Formula & Space group & Case & Functional & Remark & Result & expt. \\
\hline
bismuth selenide bromide (BiSeBr) & Pnma, orthorhombic & - & rVV10 & without LO-TO splitting & maximum zone-center phonon frequency (no LO-TO splitting) 175 cm-1 & BiSeBr (Pnma): highest zone-centre phonon 180 cm⁻¹ (film, Raman) \\
zinc-blende indium monoarsenide & - & +2.4% biaxial strain parallel to (111) & PBEsol+D3(BJ) & - & V/N 28.8 Å³/atom & unstrained InAs (F-43m): volume 27.79 Å³/atom (diffraction) \\
Ir$_{2}$Pt$_{2}$GeSi$_{3}$ & Pm, monoclinic & - & GGA-PBEsol & - & enthalpy of formation -0.71 eV atom⁻¹ & - \\
Cr$_{2}$PCl & P4mm, tetragonal & - & r²SCAN & - & theoretical VBM–CBM gap 0.00 eV & - \\
MgSc$_{7}$ & P$\bar{6}$m2, hexagonal & -1.2% biaxial strain parallel to (0001) & GGA-PBEsol & - & theoretical VBM–CBM gap 0.00 eV & - \\
Ge4As2BrI & Cm & - & GGA-PBE & doubtful & near-Fermi-level density of states (DOS, window half-width ≈ 0.2 eV) 0.037 states/eV per atom & - \\
PbSi$_{7}$C$_{8}$ & R3m, rhombohedral & - & GGA-PBEsol & - & V/N 11.2 Å³/atom & - \\
HfZrN & Cmmm, orthorhombic & - & r²SCAN & - & near-Fermi-level density of states (DOS, window half-width ≈ 0.2 eV) 0.413 states/eV per atom & - \\
wurtzite beryllium selenide & - & - & HSE06@PBE & - & theoretical VBM–CBM gap 4.16 eV & BeSe (F-43m): band gap 4.0 eV \\
Na4LiCoO4 & Pmn21 & - & r²SCAN & - & magnetization M 0.00 Bohr magnetons per atom & - \\
Mo$_{3}$Sb$_{2}$ & R$\bar{3}$m, rhombohedral & pressure: 9 GPa & GGA-PBE & - & near-Fermi-level density of states (DOS, window half-width ≈ 0.2 eV) 0.773 states/eV per atom & - \\
Mg2Zn3S5 & R3m & - & PW91 & - & theoretical VBM–CBM gap 2.25 eV & - \\